SrNi2Ga5 (Immm)
functional: PET-OMat-S (machine-learned potential)
VRH shear modulus G: 37.99 GPa
VRH-averaged elastic modulus E: 97.44 GPa
Poisson's ratio (Hill): 0.282
polycrystalline longitudinal sound velocity: 4.387 km s⁻¹
S-wave velocity of the polycrystalline material: 2.416 km s⁻¹
Debye temperature from elastic constants: 307.9 K

TiCo2NiSi5 (P3m1)
functional: MACE-MPA-0 (machine-learned potential)
lowest optical phonon frequency at Γ (imaginary shown as negative): 95.27 cm⁻¹

hafnium molybdenum silicide Hf₂MoSi₂ (C2/m)
functional: SOGGA
remark: doubtful: it includes the strain energy of another functional's geometry
E_f: -0.7 eV/atom

AgCu₂Al₃In intermetallic (Amm2)
functional: r2SCAN
calculated bandgap energy: 0.0 eV

Be₂Ge₂P₃As (C2)
functional: r2SCAN
E_f: -0.3 eV/atom

TiNbC (P-3m1), P-3m1 order with 25% unlike pairs
functional: r2SCAN
unit-cell edge length a: 3.089 Å
c-axis length: 19.75 Å
density ρ: 6.220 g/cm^3
mean NN distance: 2.162 Å

orthorhombic indium(II) sulfide
functional: PBEsol
atomic volume: 23 Å3/atom
experimental value: volume = 23.29 Å³/atom (diffraction)

Ta₂Pt₂S₆TeSe (Cm)
functional: PBEsol
E_f: -0.6 eV/atom

C₆Ge₃Si₅ (R3m)
functional: PBEsol
E_f: 0.4 eV/atom

B-Ta2O5 (C2/c), +2.25% uniaxial strain along [100]
functional: WC
strain energy Es: 4.672 meV/atom
longitudinal stress in uniaxial tension (+) or compression (−): 5.631 GPa

CaBiTe₂Br (C2/m)
functional: r2SCAN
atomic volume: 37 Å3/atom

Ag₈Cd intermetallic (I4/mmm)
functional: MACE-MPA-0 (machine-learned potential)
lowest optical phonon frequency at Γ (imaginary shown as negative): 79.47 cm⁻¹